Computed values

Calculations on ordered Zr0.5Ti0.5GeSe4 in Immm, orthorhombic with MACE-MPA-0 (machine-learned potential) yield a formation energy per atom of -0.50 eV per atom.
With SCAN, we obtain for InScN2 in P4/mmm a volume per atom of 12.0 A^3/atom.
Calculations on silicon diselenide in Pa-3, cubic (on the lattice of SiS2) with WC yield a D(E) averaged from about 0.4 eV below to about 0.4 eV above EF of 0.265 states/eV per atom.
Calculations on intermetallic AuAl in Fd-3m, cubic with SCAN yield a volume per atom of 16.4 A^3/atom.
With PBEsol, we obtain for Al4C3 in R-3m (on the lattice of Ga4C3) a mean nearest-neighbour (NN) spacing of 2.013 Å and an average distance from the Al site to its first coordination shell of 2.077 Å.
Experiment gives KNbO3 (perovskite type) at ambient pressure a density of 4.62 g/cm³ (X-ray cell volume). Calculations on rhombohedral potassium niobate (at 2 GPa) with PBEsol yield a length of lattice vector a of 5.632 Å, a unit-cell parameter c of 6.913 Å, a ρ_calc of 4.721 g/cm³ and a mean nearest-neighbour (NN) spacing of 2.072 Å.
Calculations on PbGeSSe in R3m with vdW-DF-cx yield a formation energy per atom of -0.54 eV per atom.
In the lab, Si0.5Ge0.5 (diamond-type random alloy, Fd-3m) shows a highest zone-centre phonon of 490 cm⁻¹ (film, 300 K, Raman scattering). With PET-OMat-S (machine-learned potential), we obtain for ordered Si0.5Ge0.5 in P-3m1, trigonal (+1.6% biaxial strain in the (11-20) plane) (remark: without LO-TO splitting) a highest phonon wavenumber at q = 0 (without LO–TO splitting) of 462 cm-1.
With PBE, we obtain for intermetallic NbCoPb in F-43m, cubic (+1.5% biaxial strain in the (110) plane) an E(ε) − E(0) of 4.978 meV per atom and a mean in-plane stress (negative in compression) of 2.838 GPa.
With PET-MAD-S 1.6 (machine-learned potential), we obtain for CoCu3Al8 in C2 (+1% biaxial strain in the (001) plane) a volume per atom of 14.3 A^3/atom.
Calculations on intermetallic Zr2V3Ru in P63/mmc, hexagonal with PBE yield a maximum site-projected spin moment of 0.000 Bohr magnetons.
With PBEsol, we obtain for the lanthanum scandium aluminum oxide La2ScAlO6 in Pm, monoclinic a conduction-band effective mass of 0.63 m_e.
Calculations on PbCaZrNbO6 in F-43m, cubic with SevenNet-0 (machine-learned potential) (remark: without LO-TO splitting) yield a highest phonon wavenumber at q = 0 (without LO–TO splitting) of 758 cm-1.
With PBE, we obtain for NaLiTa2O6 in R3 (-3% biaxial strain in the (10-10) plane, other dimensions held) (remark: doubtful) a conduction-band effective mass of 0.85 m_e.
Calculations on the sodium silver oxide NaAgO in F-43m, cubic (-1% biaxial strain in the (001) plane) with PBEsol yield a calculated energy gap of 0.00 eV.
With r²SCAN, we obtain for the titanium molybdenum nitride TiMoN2 in P63/mmc, hexagonal a D(E) averaged from about 0.2 eV below to about 0.2 eV above EF of 0.581 states/eV per atom.